Crystal  Space group  Case  Functional  Remark  Result  measured
tetragonal Bi1 Cu1 O1 Te1  P4/nmm, tetragonal  +0.5% isotropic strain within the (001) plane  DFT (r2SCAN)  -  total energy per atom referenced to zero strain 0.346 meV/atom; average in-plane normal stress (+ tensile, − compressive) 0.644 GPa  -
rhombohedral Ga1 Sb1 Se1 Te2  R3m, rhombohedral  -  PBE+D3(BJ)  -  DOS at EF 0.162 states/eV per atom  -
tetragonal ordered BaZr0.5Ti0.5O3  P4/mmm, tetragonal  ε_[001] = +1%, uniaxial  DFT (r2SCAN)  -  total energy per atom referenced to zero strain 0.975 meV/atom; σ (uniaxial, tension positive) 2.583 GPa  -
tetragonal Co2 Fe3 Ni7  P-4m2, tetragonal  -1.2% isotropic strain within the (001) plane  MEAM (force field)  -  total energy per atom referenced to zero strain 2.910 meV/atom; average in-plane normal stress (+ tensile, − compressive) -3.527 GPa  -
monoclinic ordered Ge0.1Si0.9  Cm, monoclinic  ε_[010] = -2%, uniaxial  GFN1-xTB (tight binding)  -  harmonic mean of the directional hole effective masses 0.288 m_0; total energy per atom referenced to zero strain 3.478 meV/atom; σ (uniaxial, tension positive) -2.538 GPa  -
tetragonal Co5 Nb1 Ta2 Ti2  P4/mmm, tetragonal  -3% isotropic strain within the (110) plane  WC  -  density of electronic states g(E) within roughly 0.2 eV on either side of the Fermi level 1.151 states/eV per atom  -
S1 Se1 Ti1  -  two-dimensional structure, lattice fixed to that of HfSSe  DFT-LDA  doubtful  E_vac − E_CBM 5.67 eV  -
cubic boron antimonide  -  -  DFT-LDA  -  εs 11.7  -
In3GaTe2Se2  C2  -1.6% uniaxial strain along [001]  SevenNet-0 (machine-learned potential)  -  atomic volume 30.5 Å3/atom  -
Pb2SnTiO6  P4mm  -  LDA+U  -  electron effective mass m* 0.39 m_0  -
Mo1 Se4 Zr1  -  two-dimensional structure, lattice fixed to that of MoReSe4  rev-vdW-DF2  -  WF 5.51 eV  -
orthorhombic Ge2 N2 O1  Cmc21, orthorhombic  ε_[001] = -1.5%, uniaxial  vdW-DF-C09  -  electron effective mass m* 0.32 m_0  -
orthorhombic Hf1 N4 V1 Zr2  Pmm2, orthorhombic  ε_[010] = +2.4%, uniaxial  DFT (PBE)  -  lattice parameter along the a axis 3.168 Å; b-axis lattice constant 4.624 Å; cell length c 6.308 Å; density 8.409 g/cm3; nearest-neighbor distance averaged over all atoms 2.207 Å; min. Hf–1NN distance 2.179 Å  -
monoclinic Co1 Ni2 Rh1  C2/m, monoclinic  -  SevenNet-l3i5 (machine-learned potential)  without LO-TO splitting  top zone-centre optical mode 328 cm⁻¹  -
trigonal As1 Ga3 P2  P3m1, trigonal  -0.8% isotropic strain within the (0001) plane  GLLB-SC  -  electron effective mass m* 0.19 m_0  -
cubic potassium hexachlorotantalate(IV)  Fm-3m, cubic  ε_[110] = +3%, uniaxial  DFT (r2SCAN)  -  atomic volume 27.0 Å3/atom  unstrained K2TaCl6 (Fm-3m): volume = 27.72 Å³/atom (293 K, diffraction)
tetragonal ordered PbS0.75Se0.25  P4/mmm, tetragonal  -  DFT (PBEsol)  -  lattice parameter along the a axis 4.208 Å; cell length c 11.90 Å; density 7.912 g/cm3; nearest-neighbor distance averaged over all atoms 2.947 Å  -
tetragonal Hf1 Nb1 O6 Sr2  I4/m, tetragonal  -1.5% isotropic strain within the (100) plane  DFT (PBEsol)  -  density of electronic states g(E) within roughly 0.2 eV on either side of the Fermi level 0.233 states/eV per atom; total energy per atom referenced to zero strain 6.605 meV/atom; average in-plane normal stress (+ tensile, − compressive) -5.274 GPa  -
cubic aluminum phosphide  -  biaxially strained by +3% in the (111) plane, cell otherwise fixed  HSE06@PBE  -  calculated VBM–CBM gap 2.24 eV  unstrained AlP (F-43m): band gap = 2.45 eV (300 K, indirect)
tetragonal GST124  I-4m2, tetragonal  under an applied pressure of 0.5 GPa  DFT (PBEsol)  -  lattice parameter along the a axis 5.998 Å; cell length c 11.82 Å; density 6.452 g/cm3; nearest-neighbor distance averaged over all atoms 2.957 Å; min. Sb–1NN distance 3.000 Å; maximum first-shell Sb–neighbour separation r_max 3.041 Å  GeSb2Te4 (stable, layered, R-3m) at ambient pressure: density = 6.467 g/cm³ (calculated from lattice parameters)
L12 LaPd3  Pm-3m, cubic  biaxially strained by -3% in the (001) plane, cell otherwise fixed  PET-MAD-S 1.6 (machine-learned potential)  without LO-TO splitting  top zone-centre optical mode 178 cm⁻¹  -
tetragonal O2 Sb1 Tl1  P4mm, tetragonal  -  PBEsol+D3(BJ)  -  formation energy -1.06 eV atom⁻¹  -
monoclinic Se1 Sn3 Te2  C2/m, monoclinic  ε_[010] = -1.6%, uniaxial  DFT (r2SCAN)  -  maximum first-shell Sn–neighbour separation r_max 3.205 Å; average transverse strain 0.499 %  -
zinc-blende germanium carbide  F-43m, cubic  ε_[111] = +1.2%, uniaxial  DFT (PBE)  -  εs 11.3  -
cooperite (platinum(II) sulfide)  -  -  DFT (r2SCAN)  -  atomic volume 18.7 Å3/atom  volume = 18.36 Å³/atom (diffraction)
Zn3Se2Te  P-3m1  -  DFT (r2SCAN)  -  density 6.554 g/cm3; nearest-neighbor distance averaged over all atoms 2.696 Å; lattice parameter along the a axis 3.834 Å; cell length c 9.588 Å; mean bond length between the Zn site and its 6 nearest neighbours 2.732 Å  -
C  Fd-3m  at 3 GPa  Tersoff (force field)  -  atomic volume 5.6 Å3/atom  C (Fd-3m) at ambient pressure: volume = 5.67 Å³/atom (diffraction)
orthorhombic ordered Sc0.5In0.5N  Amm2, orthorhombic  -  DFT (PBE)  -  formation energy -0.76 eV atom⁻¹  -
CoRuNi2Ge4  Pm  -  DFT-LDA  -  density of electronic states g(E) within roughly 0.2 eV on either side of the Fermi level 0.399 states/eV per atom  -
cubic gallium nitride  -  -  hybrid DFT (HSE06)  -  calculated VBM–CBM gap 3.05 eV  band gap = 3.23 eV (β, 300 K, direct)
orthorhombic ordered Cd0.5Zn0.5Bi2  F222, orthorhombic  -  DFT (PBE)  -  density 8.325 g/cm3; nearest-neighbor distance averaged over all atoms 2.890 Å; lattice parameter along the a axis 5.167 Å; b-axis lattice constant 12.37 Å; cell length c 12.65 Å; mean bond length between the Bi site and its 4 nearest neighbours 3.010 Å  -
NbTi2MoN4  P4/mmm  -  MACE-MPA-0 (machine-learned potential)  without LO-TO splitting  top zone-centre optical mode 512 cm⁻¹  -